Computed values

Within PET-OMat-S (machine-learned potential), orthorhombic C3HfNb2 (Immm) is found to have an average volume per atom of 11.8 Å3/atom.

Within PBE, rhombohedral AlB2Ga2P5 (R3m) is found to have an average volume per atom of 17.1 Å3/atom.

α-titanium(III) oxide was studied in PBEsol, where its average volume per atom equals 10.1 Å3/atom. As measured, Ti2O3 (R-3c) has a volume of 10.44 Å³/atom (diffraction).

YTaSi2 (Pmc21) was studied in PBEsol, where its average volume per atom equals 17.4 Å3/atom.

orthorhombic HfN3Zr2 (Pmmn) was studied in PBE, where its average volume per atom equals 12.0 Å3/atom.

rhombohedral AlO6ScY2 (R-3) was studied in PBEsol, where its average volume per atom equals 11.2 Å3/atom.

orthorhombic palladium (Cmcm) was studied in MACE-MPA-0 (machine-learned potential), where its average volume per atom equals 15.6 Å3/atom. In experiments on Pd (Fm-3m), the volume is 14.71 Å³/atom (diffraction).

trigonal ordered Hg0.5Zn0.5S (P3m1) was studied in PBEsol, where its average volume per atom equals 22.2 Å3/atom.

Within PBE, orthorhombic S4SnTi (F222) is found to have an average volume per atom of 24.4 Å3/atom.

tetragonal MoTaW14 (I-42m) was studied in PBE, where its average volume per atom equals 16.5 Å3/atom.

tetragonal ordered Sn0.5Ge0.5 (I-4m2) was studied in rVV10, where its average volume per atom equals 30.6 Å3/atom.

Within PET-MAD-S 1.6 (machine-learned potential), rhombohedral Hf2CH (R-3m) is found to have an average volume per atom of 12.2 Å3/atom.

Within PET-OMat-S (machine-learned potential), IrNiSi2 (Pmc21) is found to have an average volume per atom of 13.3 Å3/atom.

Within PBEsol, L10 NiPt (P4/mmm) is found to have an average volume per atom of 12.8 Å3/atom.

Within PET-OMat-S (machine-learned potential), CoNiSi2 (Pmn21) is found to have an average volume per atom of 11.9 Å3/atom.

Within PBEsol, monoclinic ordered GaP0.25As0.5Sb0.25 (Cm) is found to have an average volume per atom of 23.4 Å3/atom.